Calculated properties

ordered GaTe0.5Se0.5 (R3m, no. 160)
functional: CHGNet 0.3.0+D3(BJ) (machine-learned potential)
atomic volume: 26.4 Å³ per atom

tetragonal BTO (P4mm, no. 99)
functional: PBEsol+U
remark: doubtful
atomic volume: 12.8 Å³ per atom
experimental value: volume 12.86 Å³/atom (diffraction)

Cd2SSe (Pmn21)
functional: LDA
atomic volume: 25.5 Å³ per atom

AgZr2 (I4/mmm, no. 139)
functional: PET-MAD-S 1.6 (machine-learned potential)
atomic volume: 21.4 Å³ per atom
experimental value: volume 21.08 Å³/atom (diffraction)

ordered CaSe0.5S0.5 (P4/mmm, no. 123)
functional: PBEsol
atomic volume: 23.8 Å³ per atom

NbWGeSi3 (Amm2, no. 38)
functional: MACE-MPA-0 (machine-learned potential)
atomic volume: 14.3 Å³ per atom

K2TiF6 (P-3m1)
functional: PBE
atomic volume: 15.5 Å³ per atom
experimental value: volume 14.63 Å³/atom (diffraction)

ordered Sn0.125Si0.375Ge0.5 (Amm2, no. 38)
functional: PET-MAD-S 1.6 (machine-learned potential)
atomic volume: 23.1 Å³ per atom

InGa3TeSeS2 (P3m1, no. 156)
functional: PBE+D3(BJ)
atomic volume: 25.3 Å³ per atom

ZnCd3O4 (P-43m)
functional: MACE-MPA-0 (machine-learned potential)
atomic volume: 15.7 Å³ per atom

Zn2HfGeO6 (R3, no. 146)
functional: MACE-MPA-0+D3(BJ) (machine-learned potential)
atomic volume: 10.7 Å³ per atom

LaEuVPO8 (I-4m2, no. 119)
functional: PET-OMat-S (machine-learned potential)
atomic volume: 14.6 Å³ per atom

NaLi3B4O8 (P1, no. 1)
functional: PBEsol
atomic volume: 10.4 Å³ per atom

L10 MnGa
functional: PBE
atomic volume: 13.5 Å³ per atom

Be2Zn3Se2Te3 (Cm, no. 8)
functional: PBE
atomic volume: 24.5 Å³ per atom

TiNbGe2 (Cmmm, no. 65)
functional: PBEsol
atomic volume: 16.0 Å³ per atom